First-principles data

In experiments on HfTiO4 (columbite-type (alpha-PbO2), disordered cations, Pbcn), the bulk modulus is 147 GPa (ceramic, 300 K, high-pressure x-ray diffraction).
Task: estimate the r2SCAN result for hafnium titanate in Pca2_1, No. 29.
Answer: bulk modulus 186 GPa